Formula	Space group	Case	Functional	Remark	Result	expt.
BaFBr	No. 129	at the lattice parameters of BaFCl	HSE06@PBE	-	computed lowest direct bandgap 5.821 eV	unstrained BaFBr (P4/nmm): optical gap = 7.6 eV (excitation spectrum threshold)
B₂NP	No. 38	under uniaxial strain of -1.5% in the [100] direction	r²SCAN+rVV10	-	computed energy gap 0.39 eV	-
Ta₂NbN₃	No. 187	-	LDA	-	V/N 10.4 A^3/atom	-
Li₃P	No. 225	-	PBE	-	electron band mass 0.45 m_0	-
MgZnO2	R-3m	-0.8% uniaxial strain along [1-100]	rigid-ion Morse (force field)	-	softest optical mode frequency at q = 0 (negative if unstable) 194.4 1/cm	-
AgAu2	I4/mcm	-	PBEsol	-	E_f 0.21 eV atom⁻¹	-
vacancy-ordered double perovskite Rb₂SnCl₆	No. 225	-	PBEsol	without LO-TO splitting	ω_max(Γ) 299 1/cm	highest zone-centre phonon = 318.2 cm⁻¹ (single crystal, 295 K, Raman)
δ-TiH₂	-	at p = 4 GPa	PBE	without LO-TO splitting	ω_max(Γ) 1321 1/cm	-
MgZnSe₂	No. 166	-	PBEsol	-	unit-cell edge length a 3.794 Å; cell length c 18.59 Å; theoretical density 5.325 g/cc; mean nearest-neighbor separation 2.664 Å; d_min(Mg–first shell) 2.721 Å; maximum first-shell Mg–neighbour separation r_max 2.721 Å	-
half-Heusler TiNiSi	-	under uniaxial strain of +1.2% in the [001] direction	PBEsol	-	theoretical density 5.303 g/cc; mean nearest-neighbor separation 2.393 Å; d_min(Ni–first shell) 2.393 Å; maximum first-shell Ni–neighbour separation r_max 2.393 Å; mean lateral strain ε_lat -0.331 %	-
KMgP	P4/nmm	-	GW (G0W0 from LDA)	-	computed energy gap 2.38 eV	-
Li₈Se₃S	No. 221	-	PBEsol	-	theoretical density 2.658 g/cc; mean nearest-neighbor separation 2.513 Å; unit-cell edge length a 5.874 Å; average distance between S and its 8 nearest neighbours 2.498 Å; average distance between Se and its 8 nearest neighbours 2.559 Å	-